Simulation summary

When ordered AlSe<sub>0.5</sub>S<sub>0.5</sub> in P-6m2 is calculated with HSE06, the calculated smallest direct gap is 3.150 eV.
We ran GW (G0W0 from PBE) on HAlO2 in Cmc21 and found that its calculated smallest direct gap is 8.118 eV.
We ran HSE06@PBE on fluorite-type silica in Fm-3m and found that its calculated smallest direct gap is 3.616 eV. Experiment gives SiO2 (P42/mnm) an optical gap of 8.75 eV (single crystal, 290 K, optical absorption threshold).
We ran GGA-PBEsol on SnSi in F-43m (-1.5% biaxial strain in the (111) plane) and found that its calculated smallest direct gap is 0.703 eV.
When ordered Ge<sub>0.5</sub>Si<sub>2.5</sub>N<sub>4</sub> in Pm (uniaxial strain ∥ [010]: +2%, transverse dimensions constant) is calculated with HSE06@PBE, the calculated smallest direct gap is 5.405 eV.
We ran HSE03 on PbSnGe<sub>2</sub>Se<sub>4</sub> in Pm ((001) plane strained biaxially by +0.75%) and found that its calculated smallest direct gap is 1.000 eV.
When Zn<sub>3</sub>HgCd<sub>2</sub>S<sub>6</sub> in P3m1 (constrained to the Mg<sub>2</sub>HgZn<sub>3</sub>S<sub>6</sub> lattice) is calculated with r²SCAN, the calculated smallest direct gap is 1.389 eV.
We ran HSE03 on ordered Ge<sub>0.25</sub>Si<sub>0.75</sub>O<sub>2</sub> in P2/m ((010) plane strained biaxially by -1%) and found that its calculated smallest direct gap is 5.823 eV.
When SnPbSSe in R3m is calculated with GGA-PBE (remark: doubtful: the gap is so narrow that the bands may be crossed or inverted), the calculated smallest direct gap is 0.053 eV.
We ran GGA-PBEsol on CuAuLa<sub>2</sub>Se<sub>4</sub> in Pma2 (-3.6% biaxial (001) strain at constant perpendicular cell length) and found that its calculated smallest direct gap is 1.020 eV.
We ran HSE06@PBE on WMoS4 in P-6m2 and found that its calculated smallest direct gap is 2.090 eV. Experiment gives WMoS4 (alloy, P63/mmc) a smallest direct gap of 1.92 eV (80 K, reflectance).
We ran PBE0@PBE on Ge<sub>2</sub>SnSiO<sub>8</sub> in Immm ((010) plane strained biaxially by -1.6%) and found that its calculated smallest direct gap is 4.924 eV.
When ordered Mg<sub>0.25</sub>Zn<sub>0.75</sub>O in Pmm2 (uniaxial strain ∥ [100]: -1.6%) is calculated with GGA-PBEsol, the calculated smallest direct gap is 1.276 eV. When Mg0.25Zn0.75O (alloy, P63mc) is measured, the band gap is 3.83 eV (film, optical absorption).
When YbMg2Sb2 in P-3m1 (-0.75% biaxial strain in the (0001) plane) is calculated with HSE06 (remark: 4f levels left out), the calculated smallest direct gap is 2.198 eV.
We ran PBE+D3(BJ) on In2SeS in R3m and found that its calculated smallest direct gap is 0.482 eV.
We ran r2SCAN+rVV10 on Pb3ZrTi2O9 in Cmm2 (+6.75% shear strain between [010] and [100]) and found that its calculated smallest direct gap is 3.126 eV.
We ran r²SCAN on Al<sub>2</sub>LuYO<sub>6</sub> in P2<sub>1</sub>/c and found that its calculated smallest direct gap is 3.579 eV.
We ran GGA-PBE on marcasite-type ruthenium diantimonide (remark: doubtful: the gap is so narrow that the bands may be crossed or inverted) and found that its calculated smallest direct gap is 0.465 eV. As measured, it has a smallest direct gap of 0.79 eV (orthorhombic marcasite-type, single crystal, along c, infrared reflectivity).
We ran PW91 on Al<sub>3</sub>PAs<sub>2</sub> in P3m1 and found that its calculated smallest direct gap is 2.162 eV.
When BaSrPdO3 in Imm2 (at 6 GPa) is calculated with HSE06@PBE, the calculated smallest direct gap is 2.508 eV.
We ran GW (G0W0 from PBEsol) on wurtzite gallium phosphide ((0001) plane strained biaxially by -1.5%) and found that its calculated smallest direct gap is 2.275 eV. Experiment gives GaP (P63mc) a band gap of 2.19 eV (nanostructure, film, 10 K, photoluminescence excitation).
When cubic aluminum phosphide (uniaxial strain ∥ [001]: -0.75%) is calculated with GW (G0W0 from PBE), the calculated smallest direct gap is 4.314 eV. Experiment gives unstrained AlP (zincblende, F-43m) a smallest direct gap of 3.62 eV (300 K, excitonic gap, photoluminescence).
We ran optB86b-vdW on SnPbCs<sub>2</sub>IBr<sub>5</sub> in Pmmm and found that its calculated smallest direct gap is 0.750 eV.
When monoclinic zirconium dioxide (under 12 GPa pressure) is calculated with HSE06@PBE, the calculated smallest direct gap is 6.163 eV. Experiment gives ZrO2 (monoclinic, P21/c) at ambient pressure a smallest direct gap of 5.3 eV (electron energy loss spectroscopy).